First-principles data

AsGaY₂N₄ (Pm, #6) by LDA (remark: doubtful) → hole mass (harmonic mean over directions) 0.930 m_e
Ga₃B₃N₄P₂ (P3m1, #156) by r2SCAN → density of states within about 0.4 eV of the Fermi level 0.224 states/eV per atom
YGaO3 (P63cm), on the lattice of ScGaO3 by PBEsol → shear modulus (Hill average) 81.62 GPa, Young's modulus (Hill average) 222.2 GPa, elastic constant C11 327.5 GPa, elastic constant C12 213.8 GPa, elastic constant C13 220.0 GPa, elastic constant C33 471.4 GPa
BiSn (Fm-3m) by PBE → lattice constant a 6.370 Å, density 8.419 g/cm³, mean distance to the nearest neighbour 3.185 Å, shortest distance from Sn to its first shell of neighbours 3.185 Å, longest distance from Sn to its first shell of neighbours 3.185 Å
AuSe₂NbO₇ (Cmcm, #63) by PBE+D3(BJ) → calculated smallest direct gap 0.769 eV
W₂MoReS₈ (P6̄m2, #187) by GFN1-xTB (tight binding) (remark: doubtful: it relaxed to a cell whose proportions differ from the given one's by over 8%) → volume 17.3 Å³ per atom
MgFeO3 (R-3), +4.5% biaxial strain in the (0001) plane by HSEsol → magnetic moment 0.40 μB per atom
Sc₅In₂N₇ (C2/m, #12), C2/m configuration, 38% heteroatomic pairs by PET-OMat-S (machine-learned potential) → formation energy -1.31 eV per atom
Rb₂Fe₂O₃ (Pnma, #62) by PBE+U → lattice constant a 12.05 Å, lattice constant b 6.279 Å, lattice constant c 8.183 Å
Al₂O₃ (R3m, #160) by SevenNet-l3i5 (machine-learned potential) → volume 9.3 Å³ per atom; vs measured: Al2O3 (R-3c): volume 8.47 Å³/atom (diffraction)
SnGe₂SiO₈ (P2, #3) by SevenNet-l3i5 (machine-learned potential) → shear modulus (Hill average) 110.4 GPa, Young's modulus (Hill average) 281.9 GPa, Poisson's ratio (Hill average) 0.277, longitudinal speed of sound in a polycrystal 7.750 km/s, transverse speed of sound in a polycrystal 4.304 km/s, elastic Debye temperature 668.0 K
Ga₅AlN₃Sb₃ (Pm, #6) by MACE-MPA-0 (machine-learned potential) → formation energy -0.12 eV per atom
HfV₃O₈ (Pmmm, #47) by SevenNet-l3i5 (machine-learned potential) (remark: without LO-TO splitting) → highest zone-center phonon 816 cm⁻¹
Rb₂PtS₂ (Immm, #71), uniaxial [100] strain of -3.6%, laterally clamped by CHGNet 0.3.0 (machine-learned potential) → energy relative to the unstrained cell 7.432 meV/atom, uniaxial stress, positive in tension -2.239 GPa
rock-salt InN (Fm3̄m, #225) by PBEsol → longitudinal speed of sound in a polycrystal 6.123 km/s, transverse speed of sound in a polycrystal 3.510 km/s, elastic Debye temperature 499.4 K; vs measured: InN (wurtzite, P63mc): Debye temperature 660 K (calorimetric, calorimetry)
WVN₂ (P3̄m1, #164) by SevenNet-0 (machine-learned potential) → volume 9.5 Å³ per atom
ZrTa₃Si₂ (Pmc2₁, #26) by PET-MAD-S 1.6 (machine-learned potential) → shear modulus (Hill average) 105.4 GPa, Young's modulus (Hill average) 259.9 GPa
ordered Si₀.₅Ge₀.₅ (P2₁, #4) by r2SCAN → calculated band gap 1.16 eV; vs measured: Si0.5Ge0.5 (alloy, amorphous): optical gap 1.43 eV (film, hydrogenated a-Si,Ge:H, about 50 at.% Ge, magnetron sputtered, Tauc plot)
ordered Mg₀.₇₅Hg₀.₂₅O (Cm, #8) by PBEsol → volume 13.1 Å³ per atom
MnFe₂Ni₃ (C2/m, #12), biaxial ε_∥ = -1.5%, (100) plane by PBEsol → magnetic moment 1.47 μB per atom
NbC (Fm3̄m, #225), using the HfC cell parameters by WC+SOC → density of states within about 0.2 eV of the Fermi level 0.425 states/eV per atom, mean Fermi velocity 7.172 10⁵ m/s
ZrSiO₄ (Pmc2₁, #26) by PBEsol → formation energy -3.04 eV per atom; vs measured: ZrSiO4 (I41/amd): formation enthalpy -2035 kJ/mol (powder, 298 K, oxide melt solution calorimetry)
Ni₂CoIn₃ (Cmmm, #65) by r2SCAN → formation energy -0.10 eV per atom
CoPtNi₂ (P4mm, #99) by PBEsol → magnetic moment 0.86 μB per atom
GaAs, -3% uniaxial deformation along [001] by MACE-MPA-0 (machine-learned potential) → volume 23.4 Å³ per atom; vs measured: unstrained GaAs (F-43m): volume 22.59 Å³/atom (diffraction)
Fe (Im-3m), +1.6% biaxial strain in the (001) plane, other dimensions held by PBE → magnetic moment 2.13 μB per atom; vs measured: unstrained Fe (Im-3m): saturation moment per atom 2.22 μB (magnetization)
LiAuTe (Fddd) by PBE (remark: without LO-TO splitting) → highest zone-center phonon 286 cm⁻¹
GeSi₂ (P3m1, #156), -2.4% biaxial (112̄0) strain at constant perpendicular cell length by PET-OMAD-S (machine-learned potential) (remark: without LO-TO splitting) → highest zone-center phonon 508 cm⁻¹
LaIrP (I41md), -2.25% biaxial strain in the (110) plane, other dimensions held by PET-OMAD-S (machine-learned potential) (remark: without LO-TO splitting) → highest zone-center phonon 382 cm⁻¹
Mg₃Zn₅S₄Se₄ (Pm, #6) by PBE+D3 → electron effective mass 0.16 electron masses
Ti₂Ga (P6₃/mmc, #194), +2% uniaxial deformation along [112̄0] by LDA → density of states within about 0.2 eV of the Fermi level 1.230 states/eV per atom
Cd₂SnSiN₄ (Pc, #7), using the Zn₂SnSiN₄ cell parameters by LAK → hole mass (harmonic mean over directions) 0.792 m_e